DFT results

cadmium cyanamide (I-42d, no. 122) (ε_biax = +1.5% in the (100) plane) was studied in r²SCAN, where its atomic volume equals 16.6 Å³/atom. Experiment gives unstrained CdCN2 (R-3m) a volume of 13.10 Å³/atom (diffraction).